Calculated properties

SnTe3 (P4/nmm), (100) surface, 11.0 Å film; MACE-MPA-0 (machine-learned potential); surface energy 0.2 J/m²
MnP-type platinum monosilicide; r2SCAN (remark: doubtful: the k-mesh, or the interpolation on it, may be too coarse); lattice constant a 5.600 Å; lattice constant b 3.622 Å; lattice constant c 5.944 Å [experimental value: a = 5.595, b = 3.603, c = 5.932 Å (diffraction, on the paper's own axes)]
Hf3BSe3 (No. 11), (010) face, 7.1 Å slab; PBEsol; density of states within about 0.2 eV of the Fermi level 0.253 states/eV per atom
Ti3Si (No. 223), niobium substituting for titanium (Nb_Ti), 1 of 24 replaced; r2SCAN+SOC; density of states within about 0.4 eV of the Fermi level 1.322 states/eV per atom
KBC4N4 (No. 88), neutral vacancy on the carbon sublattice (V_C), 40-atom supercell, referenced to the pure elements; PBEsol; formation energy 2.7 eV
Pt5RhY2 (No. 55), neutral vacancy on the platinum sublattice (V_Pt) (site 2 of 3), 32-atom supercell, referenced to the pure elements; BLYP (remark: doubtful: it includes the strain energy of another functional's geometry); formation energy 1.0 eV
BiInO3 (Pnma), Cd substituting for Bi, 1 in 8; HSE06; calculated widest gap near the Fermi level 2.551 eV; calculated gap between filled and empty levels 1.009 eV; net spin moment of the cell 1 μB; largest spin moment on one atom 0.205 μB
Sn2InCu (No. 123), (110) face, 6.8 Å slab; r2SCAN; work function 4.3 eV
Ni5Si (Cmmm), (010) surface, 20.4 Å film; AM05; net magnetic moment 0.1 μB per atom
NiPt5Fe6 (No. 71), (001) face, 5.6 Å slab; r2SCAN; work function 5.0 eV
K2HgCl4 (C2/m), (010) surface, 10.4 Å film; r2SCAN; electron affinity 4.2 eV
Cu3Au-type Pt3V, zinc substituting for platinum (Zn_Pt), 1 of 24 replaced; PBEsol; density of states within about 0.4 eV of the Fermi level 0.972 states/eV per atom; spin polarisation near the Fermi level 70.92 %; net spin moment of the cell 11.19 μB; largest spin moment on one atom 1.510 μB
Cr2TiSr3O9 (No. 156), neutral vacancy on the strontium sublattice (V_Sr) (site 1 of 2), 45-atom simulation cell; PBEsol; mean outward shift of the defect site's first shell of neighbours 0.028 Å; largest shift of a host atom 0.053 Å
Pt2NiAl3 (P-4m2); HSE12s; density of states within about 0.4 eV of the Fermi level 0.366 states/eV per atom
Ga4IrFeY2 (No. 38), (010) face, 8.4 Å slab; PBEsol (remark: not the ground state); density of states within about 0.2 eV of the Fermi level 0.851 states/eV per atom; spin polarisation near the Fermi level -26.99 %; largest spin moment on one atom 2.101 μB
TaLaBa2O6 (No. 148), rhenium substituting for tantalum (Re_Ta), 1 of 4 replaced; r2SCAN+D3(BJ)-ATM; net spin moment of the cell 2 μB; largest spin moment on one atom 1.074 μB
Ir4TiSc3 (No. 123), (110) face, 8.7 Å slab; HSE06; work function 4.3 eV
Al5Rh6Ti (No. 65); HSE06 (remark: doubtful: it includes the strain energy of another functional's geometry); formation energy -1.3 eV per atom
Ge7C (Pm), Al substituting for Ge (site 3 of 7), 1 in 28; HSE06; substitution energy -0.2 eV
La4PdZn (P4/mcc), (101) surface, 9.3 Å film; HSE06; calculated band gap 0.0 eV
AlAuS2 (No. 15), (001) face, 14.6 Å slab; mTASK; calculated band gap 2.7 eV
InHS (No. 2), neutral vacancy on the hydrogen sublattice (V_H), 24-atom supercell, referenced to the pure elements; PBEsol+D3 (remark: doubtful: it includes the strain energy of another functional's geometry); formation energy 2.2 eV
wurtzite BP (P63mc); DD-r2SCANH; calculated widest gap near the Fermi level 1.839 eV; calculated gap between filled and empty levels 1.839 eV [experimental value: BP (F-43m): band gap 2.0 eV (300 K)]
Se3S5 (No. 1); HSE06+D3(BJ); mean electron effective mass 0.63 electron masses
In3Pd2Sc3 (No. 189), aluminum substituting for indium (Al_In), 1 of 9 replaced; HSE06; substitution energy 0.1 eV
Au9PdPt2 (No. 123), copper substituting for gold (Cu_Au) (site 2 of 4), 1 of 18 replaced; PET-OMAD-S (machine-learned potential); substitution energy -0.1 eV
IrAu2Zn5 (I4/mmm), (100) surface, 6.0 Å film; LDA (remark: doubtful: the cells may differ in a second way, such as a distortion that only some of them made, so their differences needn't come from the stated change); work function 4.3 eV
nickel trialuminide (NiAl3) (No. 62); AM05; density of states within about 0.4 eV of the Fermi level 0.288 states/eV per atom
CuPt5 (No. 12), (100) face, 11.6 Å slab; r2SCAN; work function 5.8 eV
Cd6HgS3Te4 (R3m), neutral S-on-Te antisite (site 3 of 4), 42-atom cell, from the pure elements; HSE06 (remark: doubtful: it includes the strain energy of another functional's geometry); formation energy -0.3 eV
Al2CuMo (No. 123), neutral vacancy on the copper sublattice (V_Cu), 32-atom simulation cell; PBEsol (remark: doubtful); net spin moment of the cell 1.284 μB
Ca2SrTe3 (No. 164), phosphorus substituting for tellurium (P_Te) (next to 6 Ca), 16.7% P-doped; HSE06; calculated widest gap near the Fermi level 1.030 eV; calculated gap between filled and empty levels 0.755 eV; net spin moment of the cell 1 μB